Crystal	Space group	Case	Functional	Remark	Volume [Å³ per atom]	measured
zirconium sulfide (ZrS2)	R-3m, #166	biaxial ε∥ = -1.5%, (0001) plane	r2SCAN+D3(BJ)	-	22.7	-
silver oxide (Ag2O3)	Fdd2, #43	-	PBEsol+U+D3	-	12.1	volume = 12.36 Å³/atom (diffraction)
Ba2IrCu intermetallic	R3m, #160	-	r²SCAN	-	35.4	-
LiZn2GaAl intermetallic	F222, #22	-	r²SCAN	-	17.4	-
CdAsP	I212121, #24	-	PET-MAD-S 1.6 (machine-learned potential)	-	24.1	-
In3GaAlAs5	R3m	-	PET-OMAD-S (machine-learned potential)	-	26.1	-
GaAl2P2Sb	I-4m2	at 2 GPa	r²SCAN	-	22.6	-
Sr2LaCu intermetallic	P4mm, #99	-	HSE06	-	38.6	-
PtSn2 intermetallic	I4/mcm, #140	-	r²SCAN	-	21.1	PtSn2 (Fm-3m): volume = 22.19 Å³/atom (diffraction)
strontium ruthenium nickel silicide (SrRuNiSi2)	I-4m2, #119	-	MS2	-	17.0	-
Pt2CuZn intermetallic	P4/mmm, #123	-	AM05	-	13.5	-
AuSn	Pm-3m	-	PBEsol	-	21.1	AuSn (P63/mmc): volume = 22.35 Å³/atom (diffraction)
chalcopyrite ZnSnAs2	I-42d, #122	uniaxial strain ε = -0.8% along [001]	PET-OMat-S+D3(BJ) (machine-learned potential)	-	25.2	unstrained ZnSnAs2 (I-42d): volume = 25.04 Å³/atom (diffraction)
Ag2PbSiTe4	I-42m, #121	-	PBEsol	-	32.5	-
PbCdSSe	C2/m, #12	-	LDA	-	23.2	-
AgCl3	R-3m	-	vdW-DF-cx	doubtful: it relaxed to a cell whose proportions differ from the given one's by over 8%	24.5	-
HfTi2Fe6Sn3	Immm	-	HSE06	-	13.7	-
Al6N2P3As	P3m1	-	PET-MAD-S 1.6 (machine-learned potential)	-	17.2	-
NbAl3	P4/mmm	-	WC	-	16.5	-
magnesium cadmium selenide (MgCdSe2)	Pmmn, #59	-	PET-OMat-S (machine-learned potential)	-	22.4	-
VAl intermetallic	P21/m, #11	-	rev-vdW-DF2	-	14.1	-
NbSn3S7Se	P3m1	-	rVV10	-	23.1	-
ruthenium palladium oxide (RuPdO4)	Cmmm, #65	-	r²SCAN	-	10.6	-
lutetium scandium nitride (LuScN2)	Cmmm, #65	-	r²SCAN	-	12.4	-